Simulation summary

orthorhombic Mo₁₀NbTa₃Ti₂ (Pmmm) by DFT-PBEsol => formation energy -0.1 eV/atom
cubic CaTl₃ (Pm3̄m), (311) slab, 4.3 Å thick film by DFT (r2SCAN) => density of states within about 0.2 eV of the Fermi level 0.773 states/eV per atom
monoclinic Al₂Se₅ (C2/m) by HSE06+D3 => lattice constant a 13.10 Å, lattice constant b 3.756 Å, lattice constant c 9.173 Å, density 4.149 g/cm³, mean distance to the nearest neighbour 2.404 Å, β of the conventional cell 127.2 °
monoclinic ordered AlP₀.₆As₀.₄ (Cm) by HISS (remark: doubtful) => mean electron effective mass 0.31 m_e
rhombohedral CaSSeY (R3m), (112̄0) slab, 7.9 Å thick film by DFT-PBEsol => work function 2.7 eV
trigonal Cl₃Fr₄I₃K₂ (P3̄m1) by DFT (r2SCAN) => elastic Debye temperature 103.1 K
monoclinic Au₃FrSe₂ (C2/m) by PET-MAD-S 1.6 (machine-learned potential) => volume 32 Å³/atom
tetragonal CdMg₂O₄Zn (I4̄2m) by DFT (r2SCAN) => lattice constant a 4.708 Å, lattice constant c 9.239 Å, density 4.709 g/cm³, mean distance to the nearest neighbour 2.004 Å, shortest distance between two atoms 1.978 Å
orthorhombic C₄Ta₃Zr (Pmmm), Sc dopant on a Zr site, 1 in every 4 substituted by mBEEF => density of states within about 0.4 eV of the Fermi level 0.301 states/eV per atom
tetragonal FeIr₈ (I4/mmm) by hybrid DFT (HSE06) (remark: doubtful: it includes the strain energy of another functional's geometry) => formation energy 0.0 eV/atom
monoclinic lithium hexafluorovanadate(III), neutral Li monovacancy (site 5 of 5), 60-atom supercell by r2SCAN+rVV10 => net spin moment of the cell 11 μB, largest spin moment on one atom 1.585 μB
monoclinic Hf₃S₂Se₆V (Cm), 2D slab, 1-layer by HSE06+D3(BJ) => largest spin moment on one atom 1.181 μB
monoclinic C₂Hf₂Ti (C2/m) by r2SCAN+rVV10 => density of states within about 0.2 eV of the Fermi level 0.342 states/eV per atom
tetragonal Cr₄NiV₅ (P4/mmm), (110) slab, 8.2 Å thick film by DFT (r2SCAN) => work function 4.8 eV
rhombohedral AsClSr₂ (R3̄m), (112̄0) slab, 4.5 Å thick film by hybrid DFT (HSE06) => mean distance to the nearest neighbour 2.888 Å, distance between the film's outermost nuclei 2.306 Å, shortest distance between two atoms 2.870 Å
trigonal Al₃Ir₂ (P3̄m1), neutral Ir monovacancy, 45-atom supercell by hybrid DFT (HSE06) => density of states within about 0.4 eV of the Fermi level 0.392 states/eV per atom
fergusonite yttrium niobate (C2/c), Ca dopant on a Nb site, 1 in every 8 substituted by SCAN0 => computed widest gap near the Fermi level 2.400 eV, net spin moment of the cell 3 μB, largest spin moment on one atom 0.705 μB; vs experimental value: YNbO4 (C2/c): optical gap 4.4 eV (at an unstated temperature, from Tauc plots of transmittance, on a single crystal)
Zr2PtSi2Ge (Pmn21), (100) surface, 6.0 Å film by DFT-PBEsol => surface energy 1.7 J/m2
Ca4AuAgN2 (Amm2), (010) surface, 8.8 Å film by DFT (r2SCAN) => surface energy 1.2 J/m2
monoclinic Ir₇NiSn₄ (C2/m) by DFT (LDA) (remark: doubtful: it includes the strain energy of another functional's geometry) => formation energy 0.1 eV/atom
Hf₂In₃Zr, (010)-oriented film, thickness ≈ 13 Å, indexed as {110} in the underlying tetragonal cell, Cd substituted for the outermost In by DFT-PBEsol => mean distance to the nearest neighbour 3.047 Å, height between the outermost atoms 10.99 Å, distance from a replaced site to the nearest atom of the rest of the film 3.089 Å
tetragonal Ni₈P (I4/mmm) by PET-OMat-S (machine-learned potential) => lowest optical phonon at the zone centre (negative if imaginary) 141.4 cm⁻¹
trigonal FeNb₆Sn₂ (P31m) by HSEsol => density of states within about 0.4 eV of the Fermi level 0.538 states/eV per atom
orthorhombic HgP₂ (Pna2₁), (100) slab, 4.9 Å thick film by DFT (r2SCAN) => surface energy 0.4 J/m2
Cd4ZnO5 (R3m), Ga substituting for Zn, 1 in 4 by DFT (r2SCAN) => lattice constant a 3.485 Å, lattice constant c 43.84 Å, mean distance from the doped site to its 4 nearest neighbours 1.916 Å, change in volume per atom 0.179 %
tetragonal AlCa₂Cu₃Ge₄ (P4̄m2), neutral Ca monovacancy, 30-atom supercell by hybrid DFT (HSE06) => density of states within about 0.4 eV of the Fermi level 0.252 states/eV per atom
monoclinic AgAlCu (P2₁/m) by MACE-MPA-0 (machine-learned potential) => formation energy -0.1 eV/atom
Hf5Ti3Mo6 (Pm) by HISS => computed band gap 0.0 eV
monoclinic Ag₂Cs₃I (C2/c) by WC (remark: doubtful: it includes the strain energy of another functional's geometry) => formation energy -0.4 eV/atom
Hf3N (P6322) by HISS (remark: doubtful: the average over energy may be far from the value at the Fermi level itself, and can even change the other way) => density of states within about 0.4 eV of the Fermi level 0.242 states/eV per atom
orthorhombic PbSSnTe (Pmmm) by DFT (r2SCAN) => density 6.746 g/cm³, mean distance to the nearest neighbour 3.101 Å, lattice constant a 6.202 Å, lattice constant b 6.202 Å, lattice constant c 6.215 Å, mean distance from S to its 6 nearest neighbours 3.103 Å
orthorhombic BiClO₂Pb (Cmcm), (110) slab, 15.3 Å thick film by PET-MAD-S 1.6+D3(BJ) (machine-learned potential) => surface energy 0.6 J/m2